First-principles data

[r²SCAN+D3(BJ)] SeS (space group P1), at 6 GPa: mean atomic volume = 20.5 Å3/atom
[LDA] Ag1 Cu1 P1 S4 (space group I-4), +0.75% equibiaxial strain in (001): theoretical energy gap = 0.00 eV
[vdW-DF2] BaIn2O4 (space group R-3m) (remark: doubtful): hole effective mass (harmonic mean over directions) = 2.872 m_e
[GGA-PBEsol] K2 Li2 P2 Sr1 (space group R-3m), -3% equibiaxial strain in (0001), other strain components zero (remark: doubtful: a control may not isolate what it is meant to, or may not be quite as described): strain energy per atom = 10.94 meV/atom, ⟨σ∥⟩ (tension positive) = -2.028 GPa
[HSE] O3 Pb1 Zr1 (space group Amm2), -0.75% uniaxial deformation along [001]: theoretical energy gap = 3.69 eV
[rSCAN] body-centered cubic W, -2.25% [111] uniaxial strain, lateral dimensions fixed: DOS within ~0.2 eV of EF = 0.440 states/eV per atom, ⟨vF⟩ = 8.397 10⁵ m/s
[PET-OMat-S (machine-learned potential)] As1 Ga1 In1 N1 (space group Cm) (remark: without LO-TO splitting): ω_max(Γ) = 510 cm⁻¹
[r²SCAN] simple cubic Bi (space group Pm-3m): DOS within ~0.2 eV of EF = 0.536 states/eV per atom, ⟨vF⟩ = 17.58 10⁵ m/s
[SevenNet-l3i5 (machine-learned potential)] Mo1 Pt2 (space group Immm), +1% equibiaxial strain in (010): mean atomic volume = 15.6 Å3/atom; vs experimental value: unstrained Mo1 Pt2 (Immm): volume = 14.77 Å³/atom (diffraction)
[OFR2] Ag1 Al5 Co1 Cu1 (space group P3m1): formation energy = -0.17 eV per atom
[LDA] Ag1 Al1 Si1 Te4 (space group I-4), +0.8% uniaxial deformation along [001]: theoretical smallest direct gap = 1.479 eV
[rVV10] C20H8Br2Mn2O8S2 (space group P-1) (remark: doubtful): hole effective mass (harmonic mean over directions) = 4.416 m_e
[SevenNet-l3i5 (machine-learned potential)] Fe1 La2 Te1 (space group R-3m), using the La2GaTe cell parameters (remark: doubtful: it relaxed to a cell whose proportions differ from the given one's by over 8%): shear modulus (VRH average) = 8.13 GPa, Young's modulus (Voigt–Reuss–Hill average) = 21.49 GPa, elastic constant C11 = 29.66 GPa, elastic constant C12 = 17.46 GPa, elastic constant C13 = 11.28 GPa, elastic constant C33 = 41.87 GPa
[GGA-PBEsol] As2 Ba1 Mn2 (space group I4/mmm), +1% equibiaxial strain in (100): lattice constant c = 13.15 angstrom, ρ_calc = 6.209 g/cm³, average nearest-neighbor distance = 2.644 angstrom, d_min(Ba–first shell) = 3.404 angstrom, longest Ba bond length in the first coordination shell = 4.050 angstrom, ε⊥ (normal to the (100) plane) = -0.552 %; vs experimental value: unstrained As2 Ba1 Mn2 (tetragonal ThCr2Si2-type, I4/mmm): a = 4.169, c = 13.473 Å (single crystal, 293 K, single-crystal x-ray diffraction)
[vdW-DF-C09] C2H8N4O3 (space group P2_1/c), at 1.5 GPa (remark: doubtful): electron effective mass m* = 2.46 m_e
[r²SCAN] Ni1 P1 V6 (space group Pm-3): a = 4.632 angstrom, ρ_calc = 6.607 g/cm³, average nearest-neighbor distance = 2.380 angstrom
[HSE] stannite Cu2CdSnS4 (space group I-42m), +1% [100] uniaxial strain, lateral dimensions fixed: theoretical energy gap = 1.21 eV; vs experimental value: unstrained Cu2CdSnS4 (stannite, I-42m): band gap = 1.29 eV (direct)
[r²SCAN] UH2O4 (space group Cmce), +3% biaxial strain in the (100) plane, other dimensions held (remark: doubtful): hole effective mass (harmonic mean over directions) = 1.961 m_e
[MACE-MPA-0 (machine-learned potential)] μ-phase Ta7Ni6: frequency of the lowest Γ-point optical mode (negative values denote imaginary frequencies) = 56.14 cm⁻¹
[r²SCAN] Ga5AlSb3As3 (space group P3m1): formation energy = -0.31 eV per atom
[HSE] N1 Zn1 Zr2 (space group Cmcm): mean atomic volume = 15.6 Å3/atom
[r²SCAN+rVV10] Al1 Co4 Ti5 (space group P4/mmm): total magnetic moment per atom = 0.47 μB/atom
[EAM (force field)] Au3 W1 (space group Pmmn), +1.5% uniaxial deformation along [010]: mean atomic volume = 17.6 Å3/atom
[GGA-PBEsol] FePt5 (space group P4/mmm): formation energy = -0.09 eV per atom
[EAM (force field)] Cu1 Ni10 Pd1 (space group P-6m2): frequency of the lowest Γ-point optical mode (negative values denote imaginary frequencies) = 30.44 cm⁻¹
[MACE-MPA-0 (machine-learned potential)] C1 Sc5 (space group R-3m): incompressibility = 58 GPa
[PBEsol+D3(BJ)] Al2 As2 O1 Rb2 (space group C2/m): formation energy = -1.14 eV per atom
[HSE] As2 Mn1 Se2 (space group P-3m1): DOS within ~0.2 eV of EF = 0.300 states/eV per atom, largest atomic spin magnetic moment = 3.513 μ_B
[TASK] Br2 Cl4 Cs1 Mn1 Rb1 (space group I-4m2), using the CsKMnCl4Br2 cell parameters: total magnetic moment per atom = 0.33 μB/atom
[PET-OMat-S (machine-learned potential)] Nb2MoIr (space group Fm-3m): formation energy = -0.27 eV per atom
[optB88-vdW] Li2CN2 (space group I4/mmm), -1% biaxial strain in the (001) plane: theoretical smallest direct gap = 3.670 eV
[rev-vdW-DF2] La2Y2O4I3Br (space group I4mm): mean atomic volume = 24.3 Å3/atom